LDA run on Ta2TiW3 (No. 10), -1.2% equibiaxial strain in (100) finished: density of states within about 0.2 eV of the Fermi level = 0.984 states/eV per atom
r2SCAN run on hcp Y, +1.2% equibiaxial strain in (0001) finished: density of states within about 0.2 eV of the Fermi level = 1.847 states/eV per atom, mean Fermi velocity = 2.857 10⁵ m/s, energy relative to the unstrained cell = 2.609 meV/atom, mean in-plane stress, positive in tension = 1.114 GPa
r2SCAN run on C2HfN3Ti4 (No. 160), +1% biaxial strain parallel to (0001), zero out-of-plane strain finished: density of states within about 0.2 eV of the Fermi level = 0.284 states/eV per atom, energy relative to the unstrained cell = 4.055 meV/atom, mean in-plane stress, positive in tension = 6.539 GPa
PBE run on ZrPt2NiGe4 (Pm), +2% uniaxial strain along [010] finished: density of states within about 0.2 eV of the Fermi level = 0.518 states/eV per atom, energy relative to the unstrained cell = 1.697 meV/atom, uniaxial stress, positive in tension = 1.467 GPa
PBEsol run on NiPbPd (No. 129), fixed PdNiGe cell finished: density of states within about 0.2 eV of the Fermi level = 0.225 states/eV per atom, Drude plasma energy (mean over directions) = 3.810 eV, Drude plasma energy (in the basal plane) = 3.951 eV, Drude plasma energy (along c) = 3.511 eV, resistivity times mean free path, ρλ (mean over directions) = 20.68 10⁻¹⁶ Ω m², resistivity times mean free path, ρλ (in the basal plane) = 18.40 10⁻¹⁶ Ω m²
LDA run on B2 AlRu finished: density of states within about 0.2 eV of the Fermi level = 0.752 states/eV per atom, shear modulus (Hill average) = 119.9 GPa, Young's modulus (Hill average) = 306.9 GPa, elastic constant C11 = 359.4 GPa, elastic constant C12 = 168.5 GPa, elastic constant C44 = 139.7 GPa; vs observed: shear modulus 106 GPa (polycrystal, experimental column of Table 8), Young's modulus 271 GPa (polycrystal, experimental column of Table 8)
PBE run on AuOTeY (No. 156) finished: density of states within about 0.2 eV of the Fermi level = 0.305 states/eV per atom, mean Fermi velocity = 2.962 10⁵ m/s
RPBE run on AlInP2 (No. 187) (remark: doubtful) finished: density of states within about 0.2 eV of the Fermi level = 0.209 states/eV per atom
r2SCAN run on AlAsB2P2 (No. 156) finished: density of states within about 0.2 eV of the Fermi level = 0.092 states/eV per atom
rev-vdW-DF2 run on Ge (Ia-3), -3% biaxial strain in the (111) plane finished: density of states within about 0.2 eV of the Fermi level = 0.215 states/eV per atom, energy relative to the unstrained cell = 15.05 meV/atom, mean in-plane stress, positive in tension = -3.692 GPa
r2SCAN run on Cr3NiBi4 (P-3m1), on the lattice of Cr3NiSb4 finished: density of states within about 0.2 eV of the Fermi level = 0.366 states/eV per atom, spin polarisation near the Fermi level = 62.35 %, largest spin moment on one atom = 3.564 μB
PBE run on ReZn (Pm-3m) finished: density of states within about 0.2 eV of the Fermi level = 0.887 states/eV per atom, mean Fermi velocity = 5.483 10⁵ m/s